compound	space group	case	method	remark	theoretical band gap [eV]	measured
AcTlSe2	R-3m, No. 166	(11-20)-oriented surface, film thickness 11.3 Å	sX-LDA	-	1.55	-
TiPdGe	P63mc	(11-20) surface, 8.4 Å film	HSE06	-	0.00	-
RbIO3	Pmn21, No. 31	-	HSE06	-	4.12	RbIO3 (R3m): optical gap 4.0 eV (at an unstated temperature)
HfZr2TiN4	C2/m, No. 12	(010)-oriented surface, film thickness 7.9 Å	HSE06	-	0.00	-
TiCuNiAl	F-43m, No. 216	-	r2SCAN	-	0.00	-
TaNbS4	C2/m	-	rev-vdW-DF2	-	0.00	-
SrH2PbO2Br2	Cm, No. 8	-	r2SCAN	-	3.68	-
YInGaN3	P21, No. 4	-	HSEsol	-	2.75	-
Ba4C4BrCl	C2, No. 5	-	TM	-	0.00	-
W4Cr5	I4/mmm	-	r2SCAN	-	0.00	-
LiCaSb	Pnma, No. 62	(001)-oriented surface, film thickness 4.1 Å	HSE06	-	1.72	-
Co2Pd2Ni3	R3m	(11-20) surface, 6.4 Å film	PBEsol	-	0.00	-
HfZrVTeSe5	P1, No. 1	-	HSE06+D3(BJ)	-	0.00	-
LaPtGeSi	P21/m	-	HSE06	-	0.00	-
Cd3Se2Te	Imm2, No. 44	(010)-oriented surface, film thickness 6.6 Å	HISS	-	2.33	-
Pt5Cu2Ga	Pbam	(100) surface, 10.7 Å film	BEEF-vdW	-	0.00	-
TiNb2Mo3	Amm2	(010) surface, 11.4 Å film	HSE06	-	0.00	-
InGaSe3	C2/m, No. 12	-	HSE06+D3(BJ)	-	1.48	-
Hf4TaNbSe6Te6	P1, No. 1	-	HISS	-	0.00	-
Ca2CuFeO3S	P4/nmm, No. 129	(100)-oriented surface, film thickness 3.7 Å	HISS	doubtful: the run may have ended in a false, metastable or unconverged electronic or spin state	0.00	-
Fr2PtI6	-	(111) film, about 13 Å thick (on the ordered crystal's own axes), with Rb for the outermost Fr	r2SCAN	-	0.96	-
Au4Cu2Zn3	-	thin film exposing the (001) face, roughly 12 angstroms thick, using the ordered phase's crystallographic axes, outermost gold atoms replaced by palladium	vdW-DF-cx	-	0.00	-
ZrPtAl	P-62m	-	LDA (VWN)	-	0.00	-
Sc4AsTe3	I4/mmm, No. 139	(100)-oriented surface, film thickness 5.7 Å	r2SCAN	-	0.00	-